Simulation summary

Calculations on the (100) surface of KNa2VSe4 in I-42m (3.7 Å film) with DFT-PBEsol yield a computed energy band gap of 1.3 eV. With MACE-MPA-0 (machine-learned potential), we obtain for monoclinic Bi2YInO6 in Pc a bulk modulus K of 76 GPa. Calculations on Pb_Al (site 4 of 4) in monoclinic MnAl5 in P2_1/m (1/30 substitution) with v2-sregTM yield a density of states within about 0.4 eV of the Fermi energy of 0.485 states/eV per atom. Calculations on the (11-20) surface of GaAl3N3As in P3m1 (8.2 Å film) with DFT-PBEsol yield an IP of 4.1 eV. Calculations on In_Sn in rhombohedral NiSnSb in R-3m (25% In doping) with DFT-r2SCAN yield a density of states within about 0.4 eV of the Fermi energy of 0.448 states/eV per atom. Calculations on NbAs2 in C2/m with DFT-r2SCAN yield a lattice parameter along the a axis of 9.374 angstrom, a unit-cell edge length b of 3.421 angstrom and a c-axis lattice parameter of 7.839 angstrom. When it is measured, a = 9.402, b = 3.395, c = 7.821 Å (powder X-ray diffraction, on the paper's own axes). Calculations on In_Cd (site 2 of 4) in tetragonal ordered Cd0.625Hg0.375Te in P-4 (1/10 substitution) with DFT-HSE06 yield a computed widest gap in the density of states around EF of 0.693 eV and a computed electronic gap between occupied and empty levels of 0.000 eV. Calculations on tetragonal UIr2Ge2(100) surface in P4/nmm (film 4.1 angstroms in thickness) with DFT-r2SCAN (remark: not the ground state) yield a magnetic moment per atom of 0.4 μB per atom. With DFT-PBEsol, we obtain for tetragonal Cs2IrCl4Br2(100) surface in I4/mmm (film 7.4 angstroms in thickness) a density of states within about 0.2 eV of the Fermi energy of 0.827 states/eV per atom, a spin polarization near EF of -79.07 % and a largest local spin magnetic moment μ_spin of 0.533 μ_B. With HSEsol, we obtain for monoclinic FePt3Ga in C2/c a density of states within about 0.2 eV of the Fermi energy of 0.289 states/eV per atom, a spin polarization near EF of -22.51 % and a largest local spin magnetic moment μ_spin of 3.675 μ_B. With DFT-r2SCAN, we obtain for tetragonal MnFeCu2Te4 in P-42m (remark: not the ground state; doubtful) a heat of formation of -0.2 eV/atom. With DFT (LDA), we obtain for V_Se⁰ (site 3 of 3) in trigonal HgZn3Se3Te in P3m1 (32-atom host supercell, chemical potentials taken from the elemental phases) (remark: doubtful: it includes the strain energy of another functional's geometry) a defect formation enthalpy ΔHf of 4.2 eV. With DFT-HSE06, we obtain for tetragonal Hf5Ru4Zn(101) surface in P4/mmm (film 12.6 angstroms in thickness) (remark: doubtful: it includes the strain energy of another functional's geometry) a surface energy σ of 2.8 J/m^2. With PBEsol+DMFT, we obtain for orthorhombic Nb3VSe8 in Imm2 a largest screened d-shell local moment in the paramagnetic phase of 1.030 μ_B, a largest equal-time local magnetic moment of any d shell of 2.030 μ_B and a ratio of the quasiparticle effective mass to the band mass of 1.575. With DFT-HSE06, we obtain for monoclinic LuYO4(010) surface in Cm (film 3.6 angstroms in thickness) a surface energy σ of 1.3 J/m^2. Calculations on Cu substituting for Au in Be12Au in I4/mmm (1 in 4) with AM05 (remark: doubtful: it includes the strain energy of another functional's geometry) yield an energy of substitution of 0.4 eV. Calculations on monoclinic Si2SO3 in C2 with DFT-r2SCAN yield a bulk modulus K of 32 GPa. With DFT-HSE06, we obtain for trigonal In2GaAs2Sb(10-10) surface in P-3m1 (film 6.8 angstroms in thickness) (remark: doubtful) a density of states within about 0.2 eV of the Fermi energy of 0.296 states/eV per atom. With DFT-PBEsol, we obtain for a (100)-oriented film of BaSr8Ca4 (roughly 7 angstroms thick, using the ordered phase's crystallographic axes, outermost calcium atoms replaced by lithium) a computed energy band gap of 0.0 eV. With PBEsol+D3, we obtain for a 2D sheet of rhombohedral Sb2S2Te in R-3m (1L) a heat of formation of -0.1 eV/atom. Calculations on orthorhombic TiNi3Al6 in Amm2 with MACE-MPA-0 (machine-learned potential) yield a GH of 40.26 GPa, a polycrystalline Young's modulus (Hill) of 109.2 GPa, a max. Γ phonon freq. (computed cell) of 350.9 1/cm, a VRH Poisson's ratio of 0.356, a longitudinal sound velocity vl (polycrystalline) of 6.196 km/s and a transverse sound velocity vt of the polycrystalline aggregate of 2.931 km/s. With DFT-r2SCAN, we obtain for Fe_Cr⁰ in rhombohedral Ta2CrFe3 in R-3m (24-atom supercell) a density of states within about 0.4 eV of the Fermi energy of 0.809 states/eV per atom, a spin polarization near EF of 23.06 %, a total spin magnetic moment of the cell of 29.7 μ_B and a largest local spin magnetic moment μ_spin of 2.466 μ_B. Calculations on triclinic Ag7Cu2 in P-1 with DFT-r2SCAN yield a cell volume per atom of 16 Å^3/atom. Calculations on monoclinic Ti8ZnSb2(001) surface in C2/m (film 12.7 angstroms in thickness) with DFT (LDA) (remark: doubtful: it includes the strain energy of another functional's geometry) yield a surface energy σ of 1.7 J/m^2. Calculations on W_Ta in tetragonal MgTaRh2 in P4/mmm (1/8 substitution) with AM05 yield a density of states within about 0.4 eV of the Fermi energy of 0.561 states/eV per atom. With optB88-vdW, we obtain for a 2D sheet of monoclinic ordered Hf0.75Ti0.25Se2 in P2/m (2L) a cleavage energy Ecl of 0.4 J/m^2. Calculations on tetragonal W2RhCo in I4/mmm with rMS-RPBEl yield a density of states within about 0.4 eV of the Fermi energy of 0.545 states/eV per atom. Calculations on Zr_Ti in NiAs-type TiS (1/18 substitution) with MS-PBEl yield a density of states within about 0.4 eV of the Fermi energy of 0.576 states/eV per atom. Calculations on Zn_Bi in kusachiite (Bi2CuO4) (1/8 substitution) with AM05 (remark: not the ground state; doubtful: it includes the strain energy of another functional's geometry) yield an energy of substitution of 0.3 eV. With r2SCAN+D3(BJ), we obtain for V_Ga⁰ (site 2 of 5) in monoclinic InGa5Se5S in Cm (36-atom supercell) an average nearest-neighbor outward relaxation at the defect site of 0.050 angstrom and a largest displacement of a host atom of 0.702 angstrom. With r2SCAN+SOC, we obtain for rhombohedral LaYGeSe in R3m a density of states within about 0.2 eV of the Fermi energy of 0.177 states/eV per atom and a Fermi velocity averaged over the Fermi surface of 3.738 10⁵ m/s. With DFT-PBEsol, we obtain for the (100) surface of YMn2GeSi in I4mm (3.9 Å film) a ⟨dNN⟩ of 2.467 angstrom, a film thickness t from the outermost nuclear positions of 2.739 angstrom and a closest atom–atom distance of 2.316 angstrom.